DFT results

When tetragonal Sm₄Si₂O₇S₃ (I4₁/amd, tetragonal) is calculated with DFT-r2SCAN, the atomic volume is 15.3 A^3/atom. Measurements on it find a volume of 15.25 Å³/atom (diffraction).

When tetragonal Sr₂Pt₄Ga₃Sb (P4̄m2, tetragonal) is calculated with DFT-r2SCAN, the small-sphere absorption in water over the 400–700 nm range is 26 μm²/μm³ and the small-sphere absorption in water over the 700–1350 nm range is 4.7 μm²/μm³.